DFT results

According to DFT-r2SCAN, Na3ScU2S6 (space group C2/m) has a saturation magnetization of 0.26 T and a spin polarisation P(E$_F$) of 100 %.

According to DFT-r2SCAN, V$_{10}$Ga$_6$N (space group P$\bar{3}$1m) has a saturation magnetization of 0.019 T and a spin polarisation P(E$_F$) of -2 %.

At the DFT-r2SCAN level, Cs$_2$Cu$_3$SnF$_{12}$ (space group R$\bar{3}$m) shows a saturation magnetization of 0.039 T.

At the r²SCAN+U level, NaLiPuBr$_6$ (space group P$\bar{3}$1c) shows a saturation magnetization of 0.17 T.

According to DFT-r2SCAN, Rb$_3$CaF$_6$ (space group P$\bar{1}$) has a saturation magnetization of 0.058 T.

At the DFT-r2SCAN level, Ag3CuSb3Se8 (space group R-3m) shows a saturation magnetization of 0.042 T and a spin polarisation P(E$_F$) of -25 %.

At the r²SCAN+U level, A-site-ordered perovskite EuCu$_3$Mn$_4$O$_{12}$ shows a saturation magnetization of 0.22 T and a spin polarisation P(E$_F$) of -22 %.

At the r²SCAN+rVV10 level, Cs$_2$FeSe$_2$ (space group Ibam) shows a saturation magnetization of 0.27 T.

At the DFT-r2SCAN level, Gd$_4$Si$_3$S$_{12}$ (space group P2$_1$/c) shows a saturation magnetization of 0.37 T.

At the r²SCAN+U level, CrV$_3$Sb$_2$(PO$_4$)$_6$ (space group P1) shows a saturation magnetization of 0.025 T.

According to DFT-r2SCAN, K$_2$AgP$_4$O$_{12}$ (space group Cc) has a saturation magnetization of 0.042 T.

At the r²SCAN+U level, Ni2Fe3Cr(PO4)6 (space group R3) shows a saturation magnetization of 0.16 T.

At the DFT-r2SCAN level, Fe$_2$Ni$_3$ (space group R$\bar{3}$m) shows a saturation magnetization of 1.64 T and a spin polarisation P(E$_F$) of -66 %. As measured, Fe0.4Ni0.6 (alloy, Fm-3m) has a saturation moment per atom of 1.5 μB (magnetisation).

At the DFT-r2SCAN level, Ti$_3$TaCo$_4$ (space group R$\bar{3}$m) shows a saturation magnetization of 0.49 T and a spin polarisation P(E$_F$) of 74 %.

According to r²SCAN+U+rVV10, K2NaMnCl6 (space group I4/m) has a saturation magnetization of 0.19 T.

At the DFT-r2SCAN level, GdRh2In (space group P4/mmm) shows a saturation magnetization of 1.13 T and a spin polarisation P(E$_F$) of 7 %.

At the DFT-r2SCAN level, Y$_3$Zn$_3$Al$_2$ (space group Cmcm) shows a saturation magnetization of 0.029 T and a spin polarisation P(E$_F$) of 35 %.

At the DFT-r2SCAN level, Fe$_7$Pd$_6$ (space group Pbam) shows a saturation magnetization of 1.48 T and a spin polarisation P(E$_F$) of -48 %.

At the r²SCAN+U level, RbCrReO$_6$ (space group C2) shows a saturation magnetization of 0.17 T.

According to r²SCAN+U, Cs9Fe2O8 (space group C2/c) has a saturation magnetization of 0.22 T and a spin polarisation P(E$_F$) of 100 %.

At the DFT-r2SCAN level, CoNi (space group I41/amd) shows a saturation magnetization of 1.40 T and a spin polarisation P(E$_F$) of -65 %. In experiments on CoNi (alloy, Fm-3m), the saturation moment per atom is 1.235 μB (magnetic induction).

At the DFT-r2SCAN level, LiPuHfS$_4$ (space group Imma) shows a saturation magnetization of 0.35 T.

At the DFT-r2SCAN level, TiV$_2$Ir (space group F$\bar{4}$3m) shows a saturation magnetization of 0.18 T and a spin polarisation P(E$_F$) of -78 %.

At the r²SCAN+rVV10 level, MnIn$_2$SbSe$_6$ (space group C2/c) shows a saturation magnetization of 0.17 T and a spin polarisation P(E$_F$) of 97 %.

According to DFT-r2SCAN, Na$_2$CrNpO$_6$ (space group P2$_1$/c) has a saturation magnetization of 0.30 T and a spin polarisation P(E$_F$) of 100 %.

At the DFT-r2SCAN level, CoPt$_3$ (space group R$\bar{3}$m) shows a saturation magnetization of 0.61 T and a spin polarisation P(E$_F$) of -32 %. In experiments on CoPt3 (Pm-3m), the saturation magnetisation is 0.377 T.

At the r²SCAN+rVV10 level, PbAm3I8 (space group P3m1) shows a saturation magnetization of 0.48 T.

According to DFT-r2SCAN, Ti6Fe5Zn (space group Immm) has a saturation magnetization of 0.099 T and a spin polarisation P(E$_F$) of -14 %.

At the DFT-r2SCAN level, Cr$_3$MnAl$_2$ (space group P4mm) shows a saturation magnetization of 0.094 T and a spin polarisation P(E$_F$) of 7 %.

According to DFT-r2SCAN, La2MgIrO6 (space group R-3) has a saturation magnetization of 0.095 T and a spin polarisation P(E$_F$) of -100 %.

According to DFT-r2SCAN, HfTi$_5$In$_7$ (space group Imm2) has a saturation magnetization of 0.18 T and a spin polarisation P(E$_F$) of -1 %.

At the DFT-r2SCAN level, VNi$_4$Pd$_3$ (space group I4/mmm) shows a saturation magnetization of 0.039 T and a spin polarisation P(E$_F$) of -51 %.